Ti₃InN (#221), biaxial ε∥ = -2%, (001) plane
functional: PET-OMat-S (machine-learned potential)
strain energy: 6.028 meV per atom
average in-plane stress (tensile positive): -3.384 GPa

KNaSrSn (#216)
functional: PBEsol
remark: without LO-TO splitting
highest Γ-point phonon frequency: 139 cm⁻¹

Hf₂SnN (#166)
functional: HSE06
DOS within ~0.2 eV of EF: 0.430 states/eV per atom
⟨vF⟩: 6.726 10⁵ m/s

MoPt2-type VNi₂
functional: OFR2
DOS within ~0.2 eV of EF: 0.856 states/eV per atom
⟨vF⟩: 3.474 10⁵ m/s

ordered LiMg₀.₅Cd₀.₅As (#115)
functional: MACE-MPA-0 (machine-learned potential)
cell volume per atom: 20.6 Å³/atom

SrPtSeO₆ (#149), with the lattice vectors of SrPtWO₆
functional: r2SCAN
lowest zone-center optical phonon frequency (negative if imaginary): 114.2 cm⁻¹
average ε∞: 4.556
zero-frequency electronic refractive index (directional average): 2.135
refractive index difference ne − no: -0.556

wolframite nickel tungstate, biaxial ε∥ = +1.5%, (100) plane
functional: SevenNet-l3i5 (machine-learned potential)
remark: not the ground state; without LO-TO splitting
highest Γ-point phonon frequency: 843 cm⁻¹
experiment: unstrained NiWO4 (monoclinic wolframite, P2/c): highest zone-centre phonon 892 cm⁻¹ (single crystal, 300 K, polarized Raman scattering)

Cs₂ZrSe₃ (#63)
functional: HSE06
cell volume per atom: 38.2 Å³/atom

ordered Ga₀.₅Al₀.₅As₀.₅Sb₀.₅ (#160)
functional: LAK
enthalpy of formation: -0.34 eV/atom

AuAt (F-43m)
functional: r2SCAN
remark: without LO-TO splitting
highest Γ-point phonon frequency: 51 cm⁻¹

ordered YIn₁.₅Al₁.₅ (#47)
functional: HSE06
enthalpy of formation: -0.45 eV/atom

SrPbSe₂ (#123)
functional: PBEsol
lowest zone-center optical phonon frequency (negative if imaginary): 38.85 cm⁻¹

ordered Mg₀.₅Hg₀.₅S (#115), uniaxial strain ∥ [100]: -1%
functional: r2SCAN
remark: without LO-TO splitting
highest Γ-point phonon frequency: 350 cm⁻¹

NaBa₄CuC₂O₁₀ (#121), under 12 GPa pressure
functional: r2SCAN
(V − V0)/V0: -11.05 %

MgZnIn (#189)
functional: PET-OMAD-S (machine-learned potential)
C44: 20.72 GPa
νH: 0.336
polycrystalline longitudinal sound velocity: 3.679 km/s
isotropic aggregate VS: 1.830 km/s
Debye temperature (elastic): 226.3 K

Ca₂CuB (#160)
functional: rSCAN
cell volume per atom: 23.2 Å³/atom